Computed values

zinc blende GaSb in F-43m / PBEsol / isotropic aggregate VP 4.072 km/s / vt (polycrystal) 2.350 km/s / Debye temperature (elastic) 254.2 K; vs lab value: longitudinal speed of sound 4.3 km/s, transverse speed of sound 2.52 km/s, Debye temperature 269 K (zincblende, calorimetric, low-temperature limit)
ordered BiAl0.5Ga0.5O3 in R3 / PBE / isotropic aggregate VP 4.553 km/s / vt (polycrystal) 2.391 km/s / Debye temperature (elastic) 347.5 K
ordered In0.2Ga0.2Al0.6P0.4As0.6 in Cm / MACE-MPA-0 (machine-learned potential) / isotropic aggregate VP 5.649 km/s / vt (polycrystal) 2.989 km/s / Debye temperature (elastic) 347.8 K
GaBAl6P8 in P1 / GFN1-xTB (tight binding) / isotropic aggregate VP 7.100 km/s / vt (polycrystal) 3.943 km/s / Debye temperature (elastic) 479.2 K
ordered Al0.25In0.75Sb0.5As0.5 in Cmm2 / MACE-MPA-0 (machine-learned potential) / isotropic aggregate VP 3.836 km/s / vt (polycrystal) 1.987 km/s / Debye temperature (elastic) 210.5 K
rock-salt SnTe in Fm-3m / PBEsol (remark: doubtful) / isotropic aggregate VP 3.698 km/s / vt (polycrystal) 2.193 km/s / Debye temperature (elastic) 230.3 K; vs lab value: longitudinal speed of sound 3005 m/s, transverse speed of sound 1750 m/s (ultrasonic pulse echo), Debye temperature 132 K (cubic)
rock-salt InN in Fm-3m / r2SCAN / isotropic aggregate VP 6.259 km/s / vt (polycrystal) 3.590 km/s / Debye temperature (elastic) 509.4 K; vs lab value: InN (P63mc): Debye temperature 660 K (calorimetric, fit over narrow temperature range, heat capacity Debye fit)
Ge7C in P-43m / PET-OMat-S (machine-learned potential) / isotropic aggregate VP 4.895 km/s / vt (polycrystal) 2.826 km/s / Debye temperature (elastic) 341.3 K
Ga5InAsSb5 in Cm / PET-OMat-S (machine-learned potential) / isotropic aggregate VP 3.860 km/s / vt (polycrystal) 2.237 km/s / Debye temperature (elastic) 238.0 K
rock-salt PbTe in Fm-3m / PBEsol / isotropic aggregate VP 3.124 km/s / vt (polycrystal) 1.806 km/s / Debye temperature (elastic) 185.3 K; vs lab value: longitudinal speed of sound 2.91 km/s (rock-salt, ultrasonic), transverse speed of sound 1610 m/s (300 K, ultrasonic pulse-echo), Debye temperature 125 K (cubic, single crystal)
Ag2La in Fd-3m / PET-OMAD-S (machine-learned potential) / isotropic aggregate VP 3.187 km/s / vt (polycrystal) 1.277 km/s / Debye temperature (elastic) 153.2 K
diamond cubic Si in Fd-3m / LDA / isotropic aggregate VP 8.641 km/s / vt (polycrystal) 5.125 km/s / Debye temperature (elastic) 622.6 K; vs lab value: longitudinal speed of sound 9.1 km/s, transverse speed of sound 5.35 km/s (298 K, isotropic average from elastic moduli), Debye temperature 645 K (diamond, 300 K)
B3 AgBr / PBEsol / isotropic aggregate VP 2.780 km/s / vt (polycrystal) 0.849 km/s / Debye temperature (elastic) 93.85 K; vs lab value: AgBr (Fm-3m): longitudinal speed of sound 3.06 km/s (low temperature, LA phonon velocity near zone centre), Debye temperature 145 K (single crystal)
rock-salt AgCl in Fm-3m / GFN1-xTB (tight binding) / isotropic aggregate VP 3.703 km/s / vt (polycrystal) 1.276 km/s / Debye temperature (elastic) 154.9 K; vs lab value: longitudinal speed of sound 3.114 km/s (rock salt, 295 K, Hill average of single-crystal elastic constants, ultrasonic pulse), transverse speed of sound 1.206 km/s (rock salt, 300 K, Hill average of single-crystal constants, ultrasonic pulse), Debye temperature 180 K
ZnCdAl4O8 in F-43m / LDA / isotropic aggregate VP 7.837 km/s / vt (polycrystal) 4.040 km/s / Debye temperature (elastic) 629.5 K
In2Al3As4P in Imm2 / MACE-MPA-0 (machine-learned potential) / isotropic aggregate VP 5.047 km/s / vt (polycrystal) 2.643 km/s / Debye temperature (elastic) 301.3 K
zinc blende InP / PET-MAD-S 1.6 (machine-learned potential) / isotropic aggregate VP 4.706 km/s / vt (polycrystal) 2.518 km/s / Debye temperature (elastic) 283.6 K; vs lab value: longitudinal speed of sound 4.99 km/s, transverse speed of sound 3.08 km/s, Debye temperature 321 K
ordered Zn0.5Cd0.5SnO3 in R3 / r2SCAN / isotropic aggregate VP 5.605 km/s / vt (polycrystal) 2.633 km/s / Debye temperature (elastic) 383.8 K
rock salt NaF / revPBE / isotropic aggregate VP 5.382 km/s / vt (polycrystal) 3.215 km/s / Debye temperature (elastic) 440.4 K; vs lab value: longitudinal speed of sound 5.66 km/s (cubic, single crystal, 298 K), transverse speed of sound 3.33 km/s (cubic, single crystal, 298 K), Debye temperature 492 K (from elastic constants at 4.2 K)
Th2SiGeO8 in I-4m2 / PBEsol / isotropic aggregate VP 5.944 km/s / vt (polycrystal) 2.847 km/s / Debye temperature (elastic) 397.3 K
ordered InAs0.25Sb0.5P0.25 in Pm / PBE / isotropic aggregate VP 3.686 km/s / vt (polycrystal) 2.003 km/s / Debye temperature (elastic) 209.2 K
ordered Sn0.25Ge0.25Si0.5O2 in P-1 / PBEsol / isotropic aggregate VP 8.854 km/s / vt (polycrystal) 5.112 km/s / Debye temperature (elastic) 805.5 K
Ga3CaSr2Ge3H3 in R3 / PBEsol / isotropic aggregate VP 4.720 km/s / vt (polycrystal) 2.933 km/s / Debye temperature (elastic) 367.1 K
ZrHf2Si3N8 in P1 / PBEsol / isotropic aggregate VP 6.224 km/s / vt (polycrystal) 3.321 km/s / Debye temperature (elastic) 488.5 K